When a sheet of In3Al2GaSe4Te2 (+0.75% uniaxial strain along a shortest lattice vector) is calculated with PBE0@PBE, the electron affinity is 3.4 eV. We ran r2SCAN on HfTa3O8 (space group Pmmm, orthorhombic) and found that its density of states within about 0.4 eV of the Fermi level is 0.356 states/eV per atom. We ran SCAN on Pt3Li (space group Pm-3m, cubic) and found that its density of states within about 0.2 eV of the Fermi level is 0.500 states/eV per atom. We ran revTPSS on ReO3-type WO3 and found that its lowest optical phonon at the zone centre (negative if imaginary) is -278.8 cm⁻¹. We ran PBEsol on CsInMo2O8 (space group P-3m1) and found that its density is 3.921 g/cm³, its mean distance to the nearest neighbour is 1.911 Å, its lattice constant a is 5.876 Å, its lattice constant c is 8.038 Å and its mean distance from the In site to its 6 nearest neighbours is 2.132 Å. When SrZnO2 (space group P4/mmm) is calculated with r2SCAN, the mean electron mass is 0.12 electron masses. We ran LDA on Li2IrWO6 (space group R-3, rhombohedral) and found that its net moment is 0.1 μB per atom. When ordered Sr0.5Ca0.5SnO3 (space group Fm-3m, cubic) is calculated with PBE, the calculated smallest direct gap is 1.151 eV. When CaY2CrO6 (space group R-3, rhombohedral) ((0001) biaxial strain, ε∥ = -3%, ε⊥ = 0) is calculated with PBEsol, the density of states within about 0.2 eV of the Fermi level is 0.546 states/eV per atom, the spin polarisation near the Fermi level is 100 %, the largest spin moment on one atom is 1.830 μB, the energy relative to the unstrained cell is 28.95 meV/atom and the mean in-plane stress, positive in tension is -12.97 GPa. We ran LDA on an ultrathin sheet of GeSb2Te4 and found that its calculated smallest direct gap is 0.772 eV. We ran SevenNet-0 (machine-learned potential) on Ti3Ta3C4Si2 (space group P3m1, trigonal) and found that its elastic constant C44 is 105.5 GPa, its Poisson's ratio (Hill average) is 0.319, its longitudinal speed of sound in a polycrystal is 6.049 km/s, its transverse speed of sound in a polycrystal is 3.120 km/s and its elastic Debye temperature is 447.3 K. We ran PBE on LaYRu4Sb4 (space group C2/m, monoclinic) (uniaxially strained by -0.75% along [001]) and found that its density of states within about 0.2 eV of the Fermi level is 0.477 states/eV per atom, its energy relative to the unstrained cell is 0.406 meV/atom and its uniaxial stress, positive in tension is -0.745 GPa. When Sr2BiTaO6 (space group Pmm2, orthorhombic) is calculated with r2SCAN, the hole mass (harmonic mean over directions) is 1.176 m_e. We ran PBE on an ultrathin sheet of ordered WS1.5Se0.5 (ε_biax = +3% in plane) (remark: doubtful) and found that its electron affinity is 4.1 eV. When ordered Sn0.2Ge0.8S0.6Te0.4 (space group R3m, rhombohedral) (uniaxially strained by -3% along [1-100]) is calculated with rev-vdW-DF2, the calculated band gap is 0.0 eV. When ordered Mg0.5Cd0.25Zn0.25O (space group Pm, monoclinic) (+0.8% (001) biaxial strain) is calculated with PBEsol, the volume is 13 Å³ per atom. When ordered Sc0.125Ga0.25Al0.625N (space group P-42m, tetragonal) is calculated with PBE (remark: doubtful), the hole mass (harmonic mean over directions) is 3.711 m_e. We ran PBE+D3(BJ) on ordered W0.75Mo0.25SSe (space group Cm, monoclinic) (+3% [001]/[010] shear strain) and found that its energy relative to the unstrained cell is 4.574 meV/atom and its shear stress is 2.625 GPa. Measurements on unstrained SrFCl (P4/nmm) find a static permittivity of 8.2 (in the basal plane). We ran PBEsol on matlockite-type SrFCl (space group P4/nmm) (+2.4% biaxial strain in the (001) plane, other dimensions held) and found that its static permittivity is 10. We ran PBE on ordered In0.5Ga0.25Al0.25P (space group R3m, rhombohedral) (uniaxially strained by +1.2% along [11-20]) and found that its hole mass (harmonic mean over directions) is 0.186 m_e, its energy relative to the unstrained cell is 1.016 meV/atom and its uniaxial stress, positive in tension is 1.172 GPa. When half-Heusler YNiBi (space group F-43m) is calculated with PBEsol (remark: without LO-TO splitting), the top optical phonon is 187 cm⁻¹. We ran PET-OMat-S (machine-learned potential) on wurtzite CdO (+3% (11-20) biaxial strain) and found that its energy relative to the unstrained cell is 9.431 meV/atom and its mean in-plane stress, positive in tension is 2.946 GPa. We ran PBE+U on CsK2Cr2F9 (space group P-62c) and found that its lattice constant a is 6.162 Å and its lattice constant c is 14.92 Å. We ran PBE on SnGeSi4 (space group P3m1) (-1.5% uniaxial strain along [1-100]) and found that its lattice constant a is 3.996 Å, its lattice constant c is 9.940 Å, its density is 3.634 g/cm³, its mean distance to the nearest neighbour is 2.419 Å, its shortest distance from Sn to its first shell of neighbours is 2.528 Å and its longest distance from Sn to its first shell of neighbours is 2.622 Å.